DFT results

Crystal & Symmetry & Case & Functional & Calculated band gap E_g [eV] & lab value \\
\hline
K2MgP2S6 & P2_1/c, No. 14 & - & DD-r2SCANH & 5.17 & - \\
Ba5Ge4S3 & P2_1/m, No. 11 & - & HSE06 hybrid DFT & 1.26 & - \\
LiCaAlN2 & P-1, No. 2 & - & HSE06 hybrid DFT & 3.75 & - \\
CuAl2PN4 & Pmn2_1, No. 31 & - & DD-r2SCANH with spin-orbit coupling & 4.50 & - \\
Li3Ag14HBr18 & P31m, No. 157 & spin polarisation off & r2SCAN+D4 & 0.73 & - \\
CsRb5Mg5Br2Cl14 & I4mm, No. 107 & - & evGW0 & 7.10 & - \\
CaCdPd2Sn4O12 & Pmmm & - & HSE06 hybrid DFT & 1.63 & - \\
Ca12Si3O16(OH)4 & P-4 & - & HSE06 hybrid DFT & 5.75 & - \\
Sn2Ge7Si2 & P4_2/ncm, No. 138 & - & HSEsol & 1.06 & - \\
Ge4Si4B9As8N9 & P3m1, No. 156 & - & HSE06 hybrid DFT & 2.03 & - \\
LuBiO4 & Cmmm, No. 65 & - & r2SCAN+rVV10 & 0.54 & - \\
LaRh2As & Pnma, No. 62 & - & HSE06 hybrid DFT & 0.00 & - \\
Ba3Si6O12N2 & Cm, No. 8 & - & HSE06 hybrid DFT & 5.23 & Ba3Si6O12N2 (P-3): optical gap 5.25 eV (powder, Tauc plot with exponent 1/2, diffuse reflectance) \\
TaBN & P-3m1, No. 164 & - & HSE06 hybrid DFT & 0.00 & - \\
wolframite-type MgMoO4 & P2/c, No. 13 & - & r2SCAN+rVV10 & 2.90 & MgMoO4 (C2/m): band gap 4.97 eV (single crystal, optical absorption edge) \\
monoclinic Li2SnO3 & C2/c, No. 15 & - & G0W0 with spin-orbit coupling & 6.04 & - \\
Gd2HfO5 & Pnma, No. 62 & - & HSE06 hybrid DFT & 5.43 & - \\
RbMg6AlGe3O13(OH)F & P-1 & - & HSE06 hybrid DFT & 5.10 & - \\
rutile ZnF2 & P4_2/mnm, No. 136 & - & an optimally tuned hybrid with spin-orbit coupling & 9.12 & band gap 7.0 eV \\
E-type Gd2Si2O7 & Pnma, No. 62 & - & HSE06 hybrid DFT & 6.87 & - \\
Mn2Rh3Bi & P-3m1, No. 164 & - & r2SCAN meta-GGA & 0.00 & - \\
BiAlO4 & I4_1md, No. 109 & - & HSE06 hybrid DFT & 1.32 & - \\
TlCd2O2(BO3) & Pbam, No. 55 & - & HSE06 hybrid DFT & 1.85 & - \\
LiY2SbO6 & P21/c & - & r2SCAN meta-GGA & 5.08 & - \\
HgZn3Te4 & P-43m, No. 215 & - & HSE06 hybrid DFT & 1.60 & - \\
CdZn3Sn4N8 & C2, No. 5 & - & HSE06 hybrid DFT & 0.91 & - \\
Sr3ZrF10 & Cmcm, No. 63 & - & HSE06 hybrid DFT & 8.22 & - \\
Li7TaO6 & R3 & - & HSE06 hybrid DFT & 6.12 & - \\
In7GeCAs7S32 & P1, No. 1 & spin polarisation off & r2SCAN+rVV10 & 1.59 & - \\
In4Se5S & I-4m2, No. 119 & - & HSE06 hybrid DFT & 1.05 & - \\
PdInSn & F-43m, No. 216 & - & r2SCAN meta-GGA & 0.00 & - \\
HgZn3Ge4I16 & Pm, No. 6 & - & HSE06 hybrid DFT & 2.57 & - \\